{"compound": "LiGeTaO5", "space_group": "P21/c", "method": "r2SCAN+rVV10", "volume [Å³ per atom]": 12.7, "observed": "volume 12.50 Å³/atom (173 K, diffraction)"}
{"compound": "NiAs-type MnSe", "space_group": "P63/mmc", "method": "r²SCAN", "bulk modulus [GPa]": 70}
{"compound": "SnSe", "space_group": "P63/mmc", "method": "HSE06 with spin-orbit coupling", "band gap by HSE06 with spin-orbit coupling [eV]": 0.00, "inversion energy by HSE06 (negative if inverted) [eV]": -1.11, "topological band gap by HSE06 [eV]": 0.00}
{"compound": "LaAlN2", "space_group": "I-42d", "method": "HSE06, of the electrons alone, at long wavelengths", "birefringence": 0.118, "refractive index": 2.518}
{"compound": "cubic CuTe", "space_group": "Fm-3m, No. 225", "method": "r2SCAN+rVV10", "volume [Å³ per atom]": 20.1, "observed": "CuTe (Pmmn): volume 22.45 Å³/atom (diffraction)"}
{"compound": "InN", "system": "temperature: 300", "method": "Boltzmann equation in PET-MAD, on a structure that the potential relaxed and DFT didn't", "remark": "without scattering by electrons", "mean lattice thermal conductivity at 300 K by the Boltzmann equation in a learned potential [W/(m K)]": 110.18, "lattice thermal conductivity in its best direction at 300 K by the Boltzmann equation in a learned potential [W/(m K)]": 123.67, "lattice thermal conductivity in its worst direction at 300 K by the Boltzmann equation in a learned potential [W/(m K)]": 103.44, "ratio of the best direction's lattice thermal conductivity to the worst's at 300 K by the Boltzmann equation in a learned potential": 1.20, "mean lattice thermal conductivity with one isotope of each element at 300 K by the Boltzmann equation in a learned potential [W/(m K)]": 111.33, "lattice thermal conductivity along a at 300 K by the Boltzmann equation in a learned potential [W/(m K)]": 103.44, "observed": "thermal conductivity 120 W/(m K), thermal conductivity 120 W/(m K) (295 K)"}
{"compound": "tetragonal AlSb2O6", "space_group": "P42/mnm, No. 136", "method": "r²SCAN", "width of the clear window above the lowest plasmon [eV]": 2.16, "width of the hyperbolic range of photon energy [eV]": 0.00, "chroma C*": 16, "lightness L*": 25, "redness a*": -2, "yellowness b*": -16}
{"compound": "monoclinic (NO)(CO2)(BF4)", "space_group": "Cm, No. 8", "method": "r2SCAN+rVV10", "density [g/cm³]": 2.15, "energy above competing phases [meV/atom]": 28, "cohesive energy [eV/atom]": 4.89}
{"compound": "rhombohedral CsY4BiTe4", "space_group": "R3m, No. 160", "system": "spin-orbit: if heavy", "method": "the Boltzmann equation for a metal (r2SCAN, scaled by Ziman's formula, with PBEsol's spin-orbit correction)", "phonon-limited resistivity at 77 K by Ziman's formula in r2SCAN, with any correction for spin-orbit coupling [μΩ cm]": 13.54}
{"compound": "cubic Lu4Bi3Te", "space_group": "Pm-3m, No. 221", "method": "r2SCAN+rVV10", "formation energy [eV per atom]": -1.04}
{"compound": "cubic VMo2Tc", "space_group": "Fm-3m, No. 225", "method": "r²SCAN", "density [g/cm³]": 9.64, "energy above competing phases [meV/atom]": 112, "cohesive energy [eV/atom]": 5.66, "states at Fermi level [per eV per atom]": 0.61}
{"compound": "trigonal Pd2PtAl6", "space_group": "P-3m1, No. 164", "method": "r2SCAN, for the best-conducting or the mean polarisation", "energy of the lowest plasmon for the best-conducting or the mean polarisation [eV]": 2.95}
{"compound": "Ba2SrAl6Si2O16", "space_group": "C2", "system": "(100) surface", "method": "r²SCAN", "surface energy [J/m²]": 1.25}
{"compound": "tetragonal Pa2AlGe5", "space_group": "P4/mmm, No. 123", "method": "PBEsol", "phonon-limited resistivity at 300 K along the best direction [μΩ cm]": 9.74, "ratio of the highest to the lowest resistivity by direction": 1.18, "phonon-limited resistivity at 77 K by Ziman's formula [μΩ cm]": 1.70, "rise of the phonon-limited resistivity with temperature at 300 K [% per K]": 0.358, "Drude lifetime of the electrons at 300 K [fs]": 12.5, "plasma energy in PBEsol [eV]": 6.17}
{"compound": "trigonal Fe5F18", "space_group": "P-31m, No. 162", "method": "r2SCAN+U", "formation energy [eV per atom]": -2.26}
{"compound": "monoclinic Nb5C4N", "space_group": "C2/m, No. 12", "method": "r²SCAN", "density [g/cm³]": 7.83, "cohesive energy [eV/atom]": 7.49, "states at Fermi level [per eV per atom]": 0.381}
{"compound": "LuCuO2", "space_group": "P42/mmc", "method": "r²SCAN", "net magnetic moment [μB per atom]": 0.00}
{"compound": "tetragonal Mg3ZnO4", "space_group": "I4/mmm, No. 139", "system": "temperature: 300", "method": "Boltzmann equation in PET-MAD, on a structure that the potential relaxed and DFT didn't", "mean lattice thermal conductivity at 300 K by the Boltzmann equation in a learned potential [W/(m K)]": 19.35, "lattice thermal conductivity in its best direction at 300 K by the Boltzmann equation in a learned potential [W/(m K)]": 20.09, "lattice thermal conductivity in its worst direction at 300 K by the Boltzmann equation in a learned potential [W/(m K)]": 17.88, "ratio of the best direction's lattice thermal conductivity to the worst's at 300 K by the Boltzmann equation in a learned potential": 1.12, "mean lattice thermal conductivity with one isotope of each element at 300 K by the Boltzmann equation in a learned potential [W/(m K)]": 19.95, "mean width of the phonons, as a share of their frequency, at 300 K by the Boltzmann equation in a learned potential [%]": 1.67}
{"compound": "orthorhombic SeCl2", "space_group": "P212121, No. 19", "method": "HSE06", "computed band gap [eV]": 2.52}
{"compound": "Mo2S3", "space_group": "P-1", "method": "r2SCAN+rVV10", "bulk modulus [GPa]": 109}
{"compound": "Na2PtO2", "space_group": "Immm", "method": "r²SCAN", "net magnetic moment [μB per atom]": 0.00}
{"compound": "Hf4N3F2", "space_group": "P-3m1", "method": "r2SCAN+D4", "formation energy [eV per atom]": -2.25}
{"compound": "K4ZnMnV4O14", "space_group": "C2/m", "method": "r2SCAN+U", "remark": "the magnetic order is undecided", "net magnetic moment [μB per atom]": 0.21}
{"compound": "Y3Zn2N4", "space_group": "R-3m", "system": "spin-orbit: if heavy", "method": "r²SCAN", "phonon-limited resistivity at 300 K along the best direction in r2SCAN, with any correction for spin-orbit coupling [μΩ cm]": 14.27, "ratio of the highest to the lowest resistivity by direction in r2SCAN, with any correction for spin-orbit coupling": 29.02, "phonon-limited resistivity at 77 K by Ziman's formula in r2SCAN, with any correction for spin-orbit coupling [μΩ cm]": 1.27, "rise of the phonon-limited resistivity with temperature at 300 K [% per K]": 0.460, "Drude lifetime of the electrons at 300 K in r2SCAN, with any correction for spin-orbit coupling [fs]": 19.1, "plasma energy in r2SCAN, with any correction for spin-orbit coupling [eV]": 3.49}
{"compound": "CaCu2Si2", "space_group": "I4/mmm", "system": "(102) surface", "method": "r²SCAN", "surface energy [J/m²]": 1.26}
{"compound": "trigonal ZrTeSe", "space_group": "P3m1, No. 156", "method": "r2SCAN+D4", "remark": "only rough, in a semimetal", "ratio of the second-greatest to the greatest of the three principal plasma energies": 1}
{"compound": "InAlF4", "space_group": "Pnma", "method": "an optimally tuned hybrid (PBE-based, with a spin-orbit correction)", "computed excess of the least direct gap over the band gap, by the optimally tuned hybrid [eV]": 0.61}
{"compound": "monoclinic Ag3Ir7S12", "space_group": "C2/m, No. 12", "method": "HSE06", "formation energy [eV per atom]": -0.45}
{"compound": "BaTi2O3F4", "space_group": "Fmm2", "method": "r2SCANh", "formation energy [eV per atom]": -3.68}
{"compound": "beta-V2O5", "method": "r2SCAN+rVV10", "formation energy [eV per atom]": -2.49, "observed": "V2O5 (Pmmn): formation enthalpy -370.6 kcal/mol (298.15 K)"}
{"compound": "kyanite-type Al2GeO5", "method": "r²SCAN", "density [g/cm³]": 4.43, "energy above competing phases [meV/atom]": -12, "cohesive energy [eV/atom]": 5.92}
{"compound": "tetragonal Zr4Si7", "space_group": "P-4m2, No. 115", "method": "r²SCAN", "phonon-limited resistivity at 300 K along the best direction [μΩ cm]": 24.22, "ratio of the highest to the lowest resistivity by direction": 7.58, "phonon-limited resistivity at 77 K by Ziman's formula in r2SCAN [μΩ cm]": 2.90, "rise of the phonon-limited resistivity with temperature at 300 K in r2SCAN [% per K]": 0.409, "Drude lifetime of the electrons at 300 K in r2SCAN [fs]": 19.0, "plasma energy in r2SCAN [eV]": 2.75}